DFT results

tetragonal Co4Hf4Si7 (I4/mmm, #139), (001) biaxial strain, ε = +3% by GGA-PBE => lattice constant a 13.24 angstrom, lattice parameter c 4.977 angstrom, ρ 8.725 g/cc, average nearest-neighbor distance 2.522 angstrom, minimum first-shell distance around Si 2.403 angstrom, maximum first-shell bond length around silicon 2.892 angstrom [measured: unstrained Co4Hf4Si7 (Co4Zr4Ge7 type, I4/mmm): a = 12.73, c = 5.02 Å]
orthorhombic NaFeMnO4 (Imma, #74), uniaxial strain ∥ [001]: +1.5%, transverse dimensions constant by GGA-PBEsol => magnetization M 0.27 μB per atom
monoclinic GeZrO4 (P2_1/m, #11) by rigid-ion Morse (force field) (remark: doubtful: it relaxed to a cell whose proportions differ from the given one's by over 8%) => atomic volume 12.0 Å^3/atom [measured: GeZrO4 (I41/a): volume 10.41 Å³/atom (diffraction)]
trigonal AlCu2InO4 (P-3m1, #164) by GGA-PBE => bulk elastic modulus 138 GPa
orthorhombic BaSrHfTiO6 (Pmmm, #47) by GGA-PBE => maximum first-shell bond length around titanium 2.054 angstrom
monoclinic ordered Hf0.25Zr0.75O2 (C2/m, #12), -1.5% uniaxial strain parallel to [010] by GGA-PBEsol => lattice constant a 9.733 angstrom, lattice parameter b 6.367 angstrom, lattice parameter c 4.868 angstrom, ρ 6.386 g/cc, average nearest-neighbor distance 2.078 angstrom, minimum first-shell distance around O 2.069 angstrom
rhombohedral Y2PbSnO6 (R-3, #148) by DFT-LDA => atomic volume 14.7 Å^3/atom
HfTaSi2O8 (C2/m), -0.75% biaxial strain in the (100) plane by r2SCAN+D3(BJ) => lattice constant a 14.66 angstrom, lattice parameter b 2.883 angstrom, lattice parameter c 6.874 angstrom, ρ 6.217 g/cc, average nearest-neighbor distance 1.763 angstrom, minimum first-shell distance around Ta 1.954 angstrom
AlAs by PET-MAD-S 1.6 (machine-learned potential) => atomic volume 22.9 Å^3/atom [measured: volume 22.67 Å³/atom (diffraction)]
tetragonal Sr2TiN2Br2 (I4/mmm, #139), under 20 GPa pressure by HSE06 hybrid DFT => theoretical minimum vertical band gap 1.308 eV
HgZn2SeTe2 (P3m1) by r2SCAN meta-GGA => lattice constant a 4.340 angstrom, lattice parameter c 10.59 angstrom, ρ 6.394 g/cc, average nearest-neighbor distance 2.583 angstrom, minimum first-shell distance around Hg 2.682 angstrom, maximum first-shell bond length around mercury 2.814 angstrom
orthorhombic ZrVMn (Imma, #74) by SevenNet-0 (machine-learned potential) => bulk elastic modulus 173 GPa